At the r²SCAN+SOC level, a neutral Nb vacancy in Nb2RuIr9 in P4/mmm (48-atom cell, from the pure elements) (remark: doubtful: it includes the strain energy of another functional's geometry) shows a formation energy of 3.8 eV.
According to OFR2, a neutral Nb antisite on the Ta site (site 2 of 2) in NbTaAsP in Pc, monoclinic (32-site supercell, all Δμ = 0 relative to the elemental phases) (remark: doubtful: it includes the strain energy of another functional's geometry) has a formation energy of -0.3 eV.
According to r²SCAN-L, a Mg atom occupying a Zn lattice site (site 1 of 3) in Zn11Ca in I41/amd, tetragonal (on 1 of 22 sublattice sites) has an electronic density of states near the Fermi level (within about 0.4 eV) of 0.205 states/eV per atom.
At the PBEsol level, a slab cut parallel to the (100) plane of RhIr2Fe (t_film ≈ 8 Å, surface ∥ parent {110}_tet) shows a unit-cell parameter a of 3.776 Å, a length of lattice vector b of 7.457 Å, a mean nearest-neighbor separation of 2.581 Å and an out-of-plane distance between the outermost atoms of 5.525 Å.
At the r2SCAN level, the (110) surface of Y2ScRh3 in P4/mmm (9.3 Å film) shows an electronic density of states near the Fermi level (within about 0.2 eV) of 0.613 states/eV per atom.
According to HISS, Ac2S2Te in P-3m1, trigonal has a computed lowest direct bandgap of 3.658 eV and a harmonic average of the effective mass of holes over crystal directions of 0.529 m₀.
According to HSE06, a Ge atom occupying a S lattice site in stannite copper cadmium tin sulfide (on 1 of 16 sublattice sites) has a computed energy gap between occupied and unoccupied states of 0.000 eV.
Experiment gives LaVO4 (monoclinic monazite, P21/c) a band gap of 3.5 eV (powder). At the r2SCAN level, lanthanum vanadate (LaVO4) in I41/a, tetragonal shows a computed largest gap near EF of 3.514 eV and a computed energy gap between occupied and unoccupied states of 3.514 eV.